Simulation summary

[DFT-HSE06] tetragonal B2SO6 (I-42m, #121): calculated smallest direct band-gap energy Eg,dir = 8.24 eV
[DFT-HSE06] rhombohedral LiZr6BCl12 (R-3, #148): calculated smallest direct band-gap energy Eg,dir = 1.12 eV
[DFT-HSE06] AcAsS (Pnma): calculated smallest direct band-gap energy Eg,dir = 1.00 eV, calculated E_gap with SO coupling = 0.96 eV
[DFT-HSE06] monoclinic Sr2PtTiO6 (P21/c, #14): calculated smallest direct band-gap energy Eg,dir = 2.65 eV, calculated E_gap with SO coupling = 2.55 eV
[DFT-HSE06] rhombohedral LaAgTi2O6 (R32, #155): calculated smallest direct band-gap energy Eg,dir = 3.03 eV
[DFT-HSE06] triclinic Ga6Te5Se (P-1, #2): calculated smallest direct band-gap energy Eg,dir = 1.68 eV, calculated E_gap with SO coupling = 1.62 eV
[DFT-HSE06] tetragonal Li2ZnSnSe4 (I-4, #82): calculated smallest direct band-gap energy Eg,dir = 2.56 eV, calculated E_gap with SO coupling = 2.45 eV [measured: Li2ZnSnSe4 (Pc): band gap = 2.0 eV (powder, diffuse reflectance); Li2ZnSnSe4 (monoclinic, Pc): band gap = 1.87 eV]
[DFT-HSE06] monoclinic Ba2Sr4C9 (C2/m, #12): calculated smallest direct band-gap energy Eg,dir = 1.00 eV, calculated E_gap with SO coupling = 1.00 eV
[DFT-HSE06] rhombohedral LiScZr2N4 (R-3m, #166): calculated smallest direct band-gap energy Eg,dir = 3.19 eV, calculated E_gap with SO coupling = 2.29 eV
[DFT-HSE06] orthorhombic BaLuCuSe3 (Cmcm, #63): calculated smallest direct band-gap energy Eg,dir = 2.09 eV
[DFT-HSE06] 2H-MoTe2 (P63/mmc, #194): calculated smallest direct band-gap energy Eg,dir = 1.41 eV [measured: smallest direct gap = 1.06 eV (spectroscopic ellipsometry)]
[DFT-HSE06] SrIn2O4 (Pnma): calculated smallest direct band-gap energy Eg,dir = 3.52 eV, calculated E_gap with SO coupling = 3.46 eV [measured: band gap = 3.67 eV (orthorhombic, powder, diffuse reflectance), band gap = 3.6 eV (tunnel structure)]
[DFT-HSE06] hexagonal YNbN2 (P63/mmc, #194): calculated smallest direct band-gap energy Eg,dir = 0.76 eV, calculated E_gap with SO coupling = 0.35 eV
[DFT-HSE06] triclinic ordered K0.5Na0.5H2N3O9 (P1, #1): calculated smallest direct band-gap energy Eg,dir = 5.14 eV
[r2SCAN+rVV10] monoclinic Cs2PtTe3 (P21/m, #11): calculated smallest direct band-gap energy Eg,dir = 1.03 eV
[DFT-HSE06] orthorhombic Ca(N3)2 (Fddd, #70): calculated smallest direct band-gap energy Eg,dir = 4.76 eV